Simulation summary

When magnesium zirconium silicide (MgZr3Si4) in Imm2 is calculated with DFT-r2SCAN, the D(E) averaged from about 0.4 eV below to about 0.4 eV above EF is 0.335 states/eV per atom.
We ran DFT-PBEsol on the (11-20) facet of wurtzite cadmium selenide (slab thickness = 6.5 Å) and found that its ionisation energy is 5.84 eV. In the lab, CdSe (P63mc) shows an ionisation energy of 6.62 eV (photoemission).